Lattice constant a: calculated and measured

### Y2Fe17 (R-3m)
| source | value | notes |
|---|---|---|
| DFT-PBEsol | 8.216 Å | calculated |
| lab | 8.48 Å | (R) rhombohedral |

### Sc2Rh5CuB2 (P4/mbm)
| source | value | notes |
|---|---|---|
| DFT-r2SCAN | 9.216 Å | calculated |
| lab | 9.267 Å | 298 K |

### antiperovskite Ce3InN
| source | value | notes |
|---|---|---|
| DFT-PBEsol | 4.844 Å | calculated |
| lab | 5.042 Å | cubic antiperovskite |

### RbH2PO4 (I-42d)
| source | value | notes |
|---|---|---|
| vdW-DF-cx | 7.58 Å | calculated |
| revTPSS | 7.685 Å | calculated |
| DFT (LDA) | 7.439 Å | calculated |
| DFT-PBEsol | 7.601 Å | calculated |
| DFT-HSE06 | 7.632 Å | calculated |
| lab | 7.58 Å | H2_2 (KH2PO4 type) |
| lab | 7.608 Å | H2_2 |
| lab | 7.586 Å | paraelectric tetragonal, 150 K, 5 K above Curie temperature, neutron diffraction |
| lab | 7.606 Å | KDP type, 298 K |

### Co2P (P-62m)
| source | value | notes |
|---|---|---|
| DFT-PBEsol | 5.656 Å | calculated |
| DFT-PBE | 5.722 Å | calculated |
| lab | 5.722 Å | X-ray powder diffraction |
| lab | 5.742 Å | - |

### MgS2C2O6F6 (R-3)
| source | value | notes |
|---|---|---|
| HSE06+D3 | 5.019 Å | calculated |
| lab | 5.049 Å | synchrotron X-ray powder diffraction |

### RbMnBi (P4/nmm)
| source | value | notes |
|---|---|---|
| DFT-r2SCAN | 4.839 Å | calculated |
| rev-vdW-DF2 | 4.729 Å | calculated |
| lab | 4.785 Å | powder, 4.2 K, neutron diffraction |

### Ca3Mg2Ni13 (R-3m)
| source | value | notes |
|---|---|---|
| DFT-PBE | 4.924 Å | calculated |
| lab | 4.978 Å | X-ray diffraction |

### NaNbS2 (P63/mmc)
| source | value | notes |
|---|---|---|
| DFT-r2SCAN | 3.413 Å | calculated |
| DFT-PBE | 3.419 Å | calculated |
| DFT-PBEsol | 3.375 Å | calculated |
| lab | 3.336 Å | - |
| lab | 3.366 Å | diffraction |

### CdPSe3 (R-3)
| source | value | notes |
|---|---|---|
| rev-vdW-DF2 | 6.563 Å | calculated |
| r2SCAN+D3(BJ) | 6.516 Å | calculated |
| lab | 6.49 Å | rhombohedral |
| lab | 6.508 Å | 295 K, powder X-ray diffraction |
| lab | 6.512 Å | rhombohedral |

### H4NI (P4/nmm)
| source | value | notes |
|---|---|---|
| r2SCAN+D3(BJ) | 6.081 Å | calculated |
| rev-vdW-DF2 | 6.078 Å | calculated |
| HSE06+D3 | 6.124 Å | calculated |
| lab | 4.315 Å | tetragonal CsCl type, below -42 C |

### Hf3Ge2 (P4/mbm)
| source | value | notes |
|---|---|---|
| PBE0 | 7.119 Å | calculated |
| DFT-PBEsol | 7.088 Å | calculated |
| DFT-HSE06 | 7.086 Å | calculated |
| DFT-r2SCAN | 7.115 Å | calculated |
| DFT (LDA) | 7.02 Å | calculated |
| lab | 7.06 Å | U3Si2 type |

### NpO2F2 (R-3m)
| source | value | notes |
|---|---|---|
| rev-vdW-DF2 | 4.189 Å | calculated |
| rVV10 | 4.235 Å | calculated |
| lab | 4.17 Å | hexagonal |
| lab | 4.185 Å | - |
| lab | 4.178 Å | UO2F2 type |

### MoSi2-type FeAl2
| source | value | notes |
|---|---|---|
| DFT-r2SCAN | 2.966 Å | calculated |
| DFT-PBEsol | 2.971 Å | calculated |
| lab | 3.031 Å | powder XRD |

### Pd3As (I-4)
| source | value | notes |
|---|---|---|
| DFT-r2SCAN | 10.07 Å | calculated |
| DFT (LDA) | 9.895 Å | calculated |
| lab | 9.986 Å | DO_e |
| lab | 9.974 Å | X-ray diffraction |

### CdI2 (R3m)
| source | value | notes |
|---|---|---|
| PBE+D3(BJ) | 4.249 Å | calculated |
| lab | 4.24 Å | diffraction |